First-principles data

In2PSb (P3m1) (+0.5% axial strain in the [0001] direction) was studied in B3LYP (remark: doubtful: the k-mesh, or the interpolation on it, may be too coarse), where its computed smallest valence-to-conduction band gap at the same k-point equals 0.531 eV.

Within GW (G0W0@PBE), SiGe (P3m1) (-2% axial strain in the [0001] direction) is found to have a computed smallest valence-to-conduction band gap at the same k-point of 1.146 eV.

When unstrained TiO2 (rutile, P42/mnm) is measured, the smallest direct gap is 3.2 eV. rutile TiO2 (P42/mnm) (+3% uniaxial strain along [001]) was studied in GGA-PBEsol, where its computed smallest valence-to-conduction band gap at the same k-point equals 1.770 eV.

As measured, BN (hexagonal (h-BN), P63/mmc) has a smallest direct gap of 6.4 eV (film, 300 K, photocurrent spectroscopy). h-BN (P63/mmc) was studied in GFN1-xTB (tight binding), where its computed smallest valence-to-conduction band gap at the same k-point equals 3.349 eV.

Within HSE06@PBE, ZnSiSe3 (Cm) is found to have a computed smallest valence-to-conduction band gap at the same k-point of 1.210 eV.

Within GGA-PBE, La3AlO6 (P3m1) is found to have a computed smallest valence-to-conduction band gap at the same k-point of 2.631 eV.

1T-SnSSe was studied in PBE+SOC, where its computed smallest valence-to-conduction band gap at the same k-point equals 1.162 eV.

Within r2SCAN meta-GGA, Cd2TeSe (P-4m2) (-2.4% isotropic strain within the (110) plane) is found to have a computed smallest valence-to-conduction band gap at the same k-point of 0.895 eV.

Within vdW-DF-cx, GeSi3 (Cm) (-1% uniaxial strain along [001]) is found to have a computed smallest valence-to-conduction band gap at the same k-point of 0.388 eV.

bulk Janus 3R-MoSSe (+2% strain along [11-20], no Poisson relaxation) was studied in PBE+D3(BJ), where its computed smallest valence-to-conduction band gap at the same k-point equals 1.568 eV.

Within RPBE, GaAl2InPAs3 (Pm) (+1% isotropic strain within the (001) plane) is found to have a computed smallest valence-to-conduction band gap at the same k-point of 1.187 eV.

In2GeSiO7 (Cm) (+1.5% strain along [100], no Poisson relaxation) was studied in PBE+D3(BJ), where its computed smallest valence-to-conduction band gap at the same k-point equals 2.330 eV.

Experimentally, MgGeN2 (Pna21) has a band gap of 4.28 eV (film, optical transmittance). MgGeN2 (P3m1) (-1% isotropic strain within the (0001) plane) was studied in DFT-LDA, where its computed smallest valence-to-conduction band gap at the same k-point equals 0.469 eV.

Within HSE06@PBE, B6P (R-3m) (-1% isotropic strain within the (10-10) plane) (remark: doubtful: the step to a band edge, which was taken from another method's bands, may not hold here) is found to have a computed smallest valence-to-conduction band gap at the same k-point of 3.457 eV.

Within GGA-PBE, AlGaSc2O6 (R3) (applied [0001]–[1-100] shear of +2.25%) is found to have a computed smallest valence-to-conduction band gap at the same k-point of 4.510 eV.

Experimentally, unstrained SiO2 (P42/mnm) has an optical gap of 8.75 eV (single crystal, 290 K, optical absorption threshold). Within GGA-PBE, alpha-quartz SiO2 (P3221) (+2.4% biaxial strain in the (10-10) plane, other dimensions held) (remark: doubtful) is found to have a computed smallest valence-to-conduction band gap at the same k-point of 5.754 eV.